Computed values

r2SCAN+D3(BJ) gives intermetallic TaPt (P4/nmm, tetragonal) (+3% (100) biaxial strain, out-of-plane dimension fixed) a mean density of states in a window of roughly ±0.2 eV centred on E<sub>F</sub> of 0.436 states/eV per atom, a mean magnitude of the group velocity on the Fermi surface of 5.987 10⁵ m/s, a strain energy per atom of 46.62 meV atom⁻¹ and an avg. in-plane stress (+ = tension) of 14.00 GPa. r2SCAN+D3(BJ) predicts that palladium tin selenide (Pd<sub>5</sub>SnSe<sub>2</sub>) (I4/mmm, tetragonal) (-1.5% (001) biaxial strain) has a mean density of states in a window of roughly ±0.2 eV centred on E<sub>F</sub> of 0.347 states/eV per atom, a strain energy per atom of 3.491 meV atom⁻¹ and an avg. in-plane stress (+ = tension) of -2.342 GPa. r²SCAN gives zirconium titanium palladium oxide (ZrTi<sub>2</sub>PdO) (I4/mcm, tetragonal) a mean density of states in a window of roughly ±0.2 eV centred on E<sub>F</sub> of 0.793 states/eV per atom. AM05 gives α-titanium a mean density of states in a window of roughly ±0.2 eV centred on E<sub>F</sub> of 1.112 states/eV per atom, a mean magnitude of the group velocity on the Fermi surface of 2.738 10⁵ m/s, an orientationally averaged unscreened plasma frequency of 3.935 eV, a bare in-plane plasma frequency ω<sub>p</sub>,ab of 3.899 eV, an intraband plasma energy for polarisation parallel to the c axis of 4.006 eV and a bulk resistivity × MFP, directional mean of 11.38 10⁻¹⁶ Ω m². When it is measured, the plasma energy is 2.52 eV (Drude fit by eye to infrared optical constants).